| Formula | Space group | Case | Functional | Volume per atom [Å3/atom] | observed |
|---|---|---|---|---|---|
| monoclinic Sn3Pb3S2Te4 | No. 6 | -1% uniaxial strain along [100] | r2SCAN | 31.5 | - |
| orthorhombic LaZn4Ga2 | No. 65 | at 5 GPa | r2SCAN | 17.0 | - |
| Hg3Zn3Se4Te2 | P3m1 | - | LDA | 27.0 | - |
| tetragonal CaRhN | No. 131 | - | r²SCAN-L | 16.3 | - |
| rhombohedral Sc4C3P | No. 166 | - | r²SCAN+SOC | 14.2 | - |
| 21R-SiC | No. 160 | at 4 GPa | PBEsol | 10.2 | SiC (P3m1) at ambient pressure: volume 10.33 Å³/atom (diffraction) |
| rhombohedral COSe | No. 160 | at 4 GPa | rev-vdW-DF2 | 17.7 | - |
| hexagonal LuPt5 | No. 191 | - | r2SCAN | 17.9 | - |
| SnGe3O8 | C2/m | - | r2SCAN | 10.0 | - |
| triclinic C2H7N3S2 | No. 2 | at 3 GPa | HSE06+D3(BJ) | 8.6 | - |
| TaVAu4Ni2 | C222 | - | PBEsol | 14.9 | - |
| monoclinic PbSnSb2O8 | No. 12 | - | r2SCAN | 14.0 | - |
| monoclinic YScN2 | No. 5 | - | LDA | 12.5 | - |
| Nb4MoSi3C8 | P3m1 | +0.8% biaxial strain in the (0001) plane | PET-OMAD-S (machine-learned potential) | 12.6 | - |
| orthorhombic LaCrO3 | No. 74 | - | PBEsol | 11.4 | LaCrO3 (Pnma): volume 11.77 Å³/atom (diffraction) |
| rhombohedral Ga3AlBSb5 | No. 160 | - | r2SCAN | 26.8 | - |